Calculated properties

- triclinic Ca14SnGe17O48 (space group P1): r²SCAN theoretical smallest direct band-gap energy E_g,dir 1.82 eV
- orthorhombic CaBiZnVO6 (space group Pnma): r²SCAN theoretical smallest direct band-gap energy E_g,dir 3.31 eV
- rhombohedral Lu2Se2S (space group R-3m): HSE theoretical smallest direct band-gap energy E_g,dir 2.84 eV, theoretical electronic band gap E_g with SOC included 2.18 eV
- orthorhombic Ba3PO2N2H (space group Pnma): HSE theoretical smallest direct band-gap energy E_g,dir 3.89 eV, theoretical electronic band gap E_g with SOC included 3.75 eV
- InGaN2 (space group P-4m2): HSE theoretical smallest direct band-gap energy E_g,dir 1.17 eV, theoretical electronic band gap E_g with SOC included 1.16 eV [lab value: In0.5Ga0.5N (alloy, wurtzite, P63mc): band gap = 1.75 eV (film, 295 K, optical absorption)]
- monoclinic ThFe2Co2Si2P10 (space group C2/m): HSE theoretical smallest direct band-gap energy E_g,dir 0.51 eV, theoretical electronic band gap E_g with SOC included 0.45 eV
- CuAl3PN5 (space group C2221): r²SCAN theoretical smallest direct band-gap energy E_g,dir 2.31 eV
- triclinic AgC12As4N12F31 (space group P1): HSE06+D3 theoretical smallest direct band-gap energy E_g,dir 3.15 eV, calculated density 2.62 g cm⁻³